Simulation summary

## TaZr2C3 (space group I4/mmm), on the lattice of TaZr2N3
WC results
DOS near E<sub>F</sub> (about ±0.2 eV): 0.232 states/eV per atom

## Ta<sub>2</sub>O<sub>5</sub> (tantalum pentoxide) (space group #65)
PBE results
softest optical mode frequency at q = 0 (negative if unstable): -28.09 cm-1
one-third of the trace of the high-frequency dielectric tensor: 5.455
static refractive index n(0) averaged over directions: 2.336
observed: Ta2O5 (phase not stated): electronic permittivity 4.84 (from refractive index squared), refractive index 2.24 (single crystal, at 514.5 nm)

## intermetallic NbCu (space group #123)
PBE results
remark: without LO-TO splitting
maximum zone-center phonon frequency (no LO-TO splitting): 227 cm-1

## BaSrTi<sub>2</sub>O<sub>6</sub> (BST50) (space group #123), [100] axis strained uniaxially by +2.4%
PBE results
hole effective mass (harmonic mean over directions): 1.204 m0

## rock-salt ZnO (space group Fm-3m)
revPBE results
bulk modulus B<sub>0</sub>: 157 GPa
observed: bulk modulus 202.5 GPa (powder, 300 K, high-pressure X-ray diffraction)

## Pb2ZrTiO6 (space group Pmm2), -2.25% biaxial strain in the (001) plane, other dimensions held
PBE results
calculated E<sub>g</sub>: 2.32 eV

## HfGeSiSe<sub>6</sub> (space group #3)
MACE-MPA-0 (machine-learned potential) results
cell volume per atom: 38.8 A^3/atom

## C40 vanadium disilicide
PBEsol results
DOS near E<sub>F</sub> (about ±0.2 eV): 0.581 states/eV per atom

## M'-YTaO4 (space group P2/c), +2% uniaxial strain along [010]
PBE results
remark: doubtful: the k-points may have missed a band edge, or a crossing of bands
conduction-band effective mass: 2.01 m0

## W2Ru (space group P-3m1)
PBE results
softest optical mode frequency at q = 0 (negative if unstable): 89.12 cm-1

## TiSc<sub>2</sub>SiO<sub>7</sub> (space group #8), [100] axis strained uniaxially by +1%
MACE-MPA-0 (machine-learned potential) results
cell volume per atom: 12.7 A^3/atom

## Al<sub>2</sub>NP (space group #160), [0001] axis strained uniaxially by -2.25%
PBE results
mean transverse strain ε<sub>trans</sub>: 0.542 %